| crystal | space group | case | expt. | theory | remark | result |
|---|---|---|---|---|---|---|
| CdCaTe2 | P4/mmm | - | - | PBEsol+D3(BJ) | - | volume 28 Å³/atom |
| HZO | Pmn21 | - | - | HSE06 | doubtful: it includes the strain energy of another functional's geometry | energy of mixing from HfO2 and ZrO2 in the Pnma structure 0.844 meV/atom |
| Al5P2As3 | I-4m2 | - | - | WC | - | volume 22 Å³/atom |
| MgLa2GaN | P4/mmm | - | - | PBEsol | - | volume 22 Å³/atom |
| Zn2HfSnO6 | R3 | - | - | PBEsol | doubtful | hole mass (harmonic mean over directions) 2.110 m_e |
| TaAu6Al | P4/mmm | - | - | r²SCAN | without LO-TO splitting | top optical phonon 244 cm-1 |
| W5AlN6 | P3m1 | - | - | PBEsol | - | lowest optical phonon at the zone centre (negative if imaginary) 38.14 cm⁻¹ |
| gamma-tungsten trioxide | - | - | volume = 13.22 Å³/atom (diffraction) | HSE06 | - | volume 14 Å³/atom |
| ErSeF | P4/nmm | lattice parameters set to ErSF values | - | HSE06 | - | calculated band gap 0.0 eV |
| AgBSe2 | I-42d | - | - | LDA | doubtful | hole mass (harmonic mean over directions) 0.347 m_e |
| TaCuPtPd | I-4m2 | - | - | r²SCAN | - | energy of formation -0.4 eV/atom |
| ZrTi2C | Cmmm | - | - | HSE06 | - | volume 16 Å³/atom |
| HgZnGe2Bi4 | I-4 | - | - | SevenNet-l3i5 (machine-learned potential) | - | lowest optical phonon at the zone centre (negative if imaginary) 10.73 cm⁻¹ |
| PtIrCu2 | Fm-3m | - | - | MACE-MPA-0 (machine-learned potential) | - | energy of formation 0.1 eV/atom |
| BaMgSiSn2 | I-4m2 | - | - | r²SCAN | - | density of states within about 0.2 eV of the Fermi level 0.270 states/eV per atom |
| K2PdO3 | C2/m | - | - | PBEsol | - | calculated smallest direct gap 0.654 eV |
| Ga4N2AsSb | Pmm2 | - | - | r2SCAN+rVV10 | - | energy of formation -0.1 eV/atom |
| LiTlMoF6 | P312 | - | - | r²SCAN | - | density 4.712 g/cm³; mean distance to the nearest neighbour 2.062 Å; lattice constant a 5.321 Å; lattice constant c 6.053 Å; mean distance from the Mo site to its 6 nearest neighbours 1.964 Å |
| MgZnO2 | P4/nmm | -1% (001) biaxial strain | - | r²SCAN | - | lattice constant a 2.969 Å; lattice constant c 8.554 Å; density 5.360 g/cm³; mean distance to the nearest neighbour 2.099 Å; shortest distance from Zn to its first shell of neighbours 2.099 Å; longest distance from Zn to its first shell of neighbours 2.172 Å |
| Ga4BSb5 | Imm2 | - | - | N12 | doubtful: it includes the strain energy of another functional's geometry | energy of formation 0.0 eV/atom |
| CsMg2GaSe4 | I-42m | - | - | HSE06 | - | volume 29 Å³/atom |
| CsK2Cu3As2 | R-3m | under 2 GPa | - | EV93 | doubtful | mean electronic relative permittivity 7.717; long-wavelength refractive index (mean over directions) 2.778 |
| BaTi2N3 | Immm | - | - | TM | - | energy of formation -1.5 eV/atom |
| PtNiGe2Si2 | R-3m | - | - | HSE06 | - | volume 16 Å³/atom |